First-principles data

Ru3Ni5 (space group No. 65) / DFT-r2SCAN / unit cell dimension a: 7.202 angstrom / lattice constant b: 7.218 angstrom / lattice parameter c: 3.600 angstrom / ρ: 10.59 g/cm3 / average nearest-neighbor distance: 2.534 angstrom
B2PAs (space group No. 122) / DFT-HSE06 / unit cell dimension a: 4.643 angstrom / lattice parameter c: 9.274 angstrom / ρ: 4.236 g/cm3 / average nearest-neighbor distance: 1.986 angstrom
C16H10ZnN4O2 (space group P-1), at 2 GPa / r²SCAN+D3(BJ) / unit cell dimension a: 3.522 angstrom / lattice constant b: 8.349 angstrom / lattice parameter c: 10.28 angstrom / ρ: 2.019 g/cm3 / average nearest-neighbor distance: 1.196 angstrom / shortest C–neighbor distance in the first coordination shell: 1.079 angstrom
TlCu2BiCl6 (space group R-3) / DFT-r2SCAN / unit cell dimension a: 6.910 angstrom / ρ: 4.227 g/cm3 / average nearest-neighbor distance: 2.366 angstrom
MoTaS4 (space group No. 187), -1.5% [0001] uniaxial strain / r²SCAN+rVV10 / unit cell dimension a: 3.255 angstrom / lattice parameter c: 12.15 angstrom / ρ: 6.036 g/cm3 / average nearest-neighbor distance: 2.436 angstrom / shortest Mo–neighbor distance in the first coordination shell: 2.421 angstrom / d_max from Mo to its first coordination shell: 2.421 angstrom
D022 TaPd3, P = 20 GPa / DFT-r2SCAN / unit cell dimension a: 3.809 angstrom / lattice parameter c: 7.822 angstrom / ρ: 14.64 g/cm3 / average nearest-neighbor distance: 2.693 angstrom / shortest Ta–neighbor distance in the first coordination shell: 2.693 angstrom / d_max from Ta to its first coordination shell: 2.730 angstrom; vs measured: TaPd3 (D022, I4/mmm) at ambient pressure: a = 3.88, c = 7.978 Å
Ti2ZrSe2Te4 (space group No. 156), biaxial ε_∥ = +1.6%, (0001) plane / r²SCAN+rVV10 / unit cell dimension a: 3.783 angstrom / lattice parameter c: 20.60 angstrom / ρ: 5.564 g/cm3 / average nearest-neighbor distance: 2.781 angstrom / shortest Ti–neighbor distance in the first coordination shell: 2.659 angstrom / d_max from Ti to its first coordination shell: 2.802 angstrom
ordered Hf0.5Ti0.5S2 (space group No. 164) / r²SCAN+D3(BJ) / unit cell dimension a: 3.529 angstrom / lattice parameter c: 46.16 angstrom / ρ: 4.730 g/cm3 / average nearest-neighbor distance: 2.482 angstrom
InS (space group Pnnm) / DFT-r2SCAN / unit cell dimension a: 4.703 angstrom / lattice constant b: 10.67 angstrom / lattice parameter c: 3.962 angstrom / ρ: 4.908 g/cm3 / average nearest-neighbor distance: 2.525 angstrom / shortest In–neighbor distance in the first coordination shell: 2.525 angstrom; vs measured: a = 4.451, b = 10.65, c = 3.946 Å (orthorhombic, single crystal, 275 K, single-crystal X-ray diffraction, on the paper's own axes), density = 5.18 g/cm³
MgNi4Ga3 (space group No. 166), P = 8 GPa / DFT-PBEsol / unit cell dimension a: 4.038 angstrom / lattice parameter c: 19.76 angstrom / ρ: 8.359 g/cm3 / average nearest-neighbor distance: 2.418 angstrom
FeCl2F6 (space group No. 148) / r²SCAN+D3(BJ) / unit cell dimension a: 7.236 angstrom / lattice parameter c: 8.767 angstrom / ρ: 3.017 g/cm3 / average nearest-neighbor distance: 1.790 angstrom / shortest Cl–neighbor distance in the first coordination shell: 1.894 angstrom / d_max from Cl to its first coordination shell: 1.894 angstrom
Ag4Cu3Al (space group I4/mmm), +1.2% uniaxial strain along [001] / DFT-r2SCAN / unit cell dimension a: 3.938 angstrom / lattice parameter c: 15.29 angstrom / ρ: 9.088 g/cm3 / average nearest-neighbor distance: 2.727 angstrom / shortest Ag–neighbor distance in the first coordination shell: 2.715 angstrom / d_max from Ag to its first coordination shell: 2.785 angstrom
PtVMoS6 (space group Cm), at 4 GPa / r²SCAN+rVV10 / unit cell dimension a: 11.89 angstrom / lattice constant b: 3.283 angstrom / lattice parameter c: 7.841 angstrom / ρ: 5.931 g/cm3 / average nearest-neighbor distance: 2.344 angstrom / shortest S–neighbor distance in the first coordination shell: 2.301 angstrom
Sc3S (space group No. 63), -1.5% [010] uniaxial strain / DFT-r2SCAN / unit cell dimension a: 3.534 angstrom / lattice constant b: 10.79 angstrom / lattice parameter c: 8.351 angstrom / ρ: 3.481 g/cm3 / average nearest-neighbor distance: 2.676 angstrom / shortest Sc–neighbor distance in the first coordination shell: 2.674 angstrom
Cr7Ge (space group Pm-3), +1% biaxial strain in the (111) plane / DFT-r2SCAN / unit cell dimension a: 4.549 angstrom / ρ: 7.702 g/cm3 / d_max from Cr to its first coordination shell: 2.801 angstrom / out-of-plane strain normal to (111): -1.044 %
HfZr3Co4Pt4In4 (space group No. 215), parallel (FM) spin order / DFT-PBEsol / unit cell dimension a: 6.406 angstrom / ρ: 12.17 g/cm3 / average nearest-neighbor distance: 2.766 angstrom
NbCo3 (space group R-3m) / DFT-r2SCAN / unit cell dimension a: 5.110 angstrom / lattice parameter c: 18.58 angstrom / ρ: 9.595 g/cm3 / average nearest-neighbor distance: 2.466 angstrom
Sc8BiSbTe6 (space group No. 42), +2% [010] uniaxial strain / DFT-r2SCAN / unit cell dimension a: 8.347 angstrom / lattice constant b: 13.88 angstrom / lattice parameter c: 14.45 angstrom / ρ: 5.774 g/cm3 / average nearest-neighbor distance: 2.945 angstrom / shortest Bi–neighbor distance in the first coordination shell: 2.975 angstrom
Ga4N2PAs (space group No. 8) / DFT-r2SCAN / unit cell dimension a: 13.35 angstrom / lattice constant b: 3.544 angstrom / lattice parameter c: 6.168 angstrom / ρ: 5.297 g/cm3 / average nearest-neighbor distance: 2.081 angstrom / conventional unit cell angle β: 117.5 deg
Cs3AuGe4 (space group Pmmn), +2.4% biaxial strain in the (001) plane / DFT-r2SCAN / unit cell dimension a: 7.435 angstrom / lattice constant b: 13.46 angstrom / lattice parameter c: 6.124 angstrom / ρ: 4.801 g/cm3 / average nearest-neighbor distance: 2.993 angstrom / shortest Ge–neighbor distance in the first coordination shell: 2.550 angstrom; vs measured: Cs3AuGe4 (Pmmn): a = 7.179, b = 12.993, c = 6.122 Å (diffraction, on the paper's own axes)
PbMnWO6 (space group P312), spins parallel / DFT-PBEsol / unit cell dimension a: 5.085 angstrom / lattice parameter c: 5.308 angstrom / ρ: 7.571 g/cm3 / average nearest-neighbor distance: 1.966 angstrom
Ti2W3Ni (space group No. 5), P = 6 GPa / DFT-r2SCAN / unit cell dimension a: 5.194 angstrom / lattice constant b: 7.943 angstrom / lattice parameter c: 5.001 angstrom / ρ: 13.04 g/cm3 / average nearest-neighbor distance: 2.593 angstrom / shortest Ti–neighbor distance in the first coordination shell: 2.592 angstrom
Ag2HgSiS4 (space group Pmn21), -4.5% biaxial strain in the (001) plane / DFT-HSE06 / unit cell dimension a: 7.354 angstrom / lattice constant b: 6.755 angstrom / lattice parameter c: 6.893 angstrom / ρ: 5.554 g/cm3 / average nearest-neighbor distance: 2.257 angstrom / shortest Si–neighbor distance in the first coordination shell: 2.113 angstrom
Mg2SnHg2S5 (space group No. 160), P = 12 GPa / DFT-r2SCAN / unit cell dimension a: 3.686 angstrom / lattice parameter c: 45.93 angstrom / ρ: 6.719 g/cm3 / average nearest-neighbor distance: 2.582 angstrom / shortest S–neighbor distance in the first coordination shell: 2.504 angstrom / d_max from S to its first coordination shell: 2.754 angstrom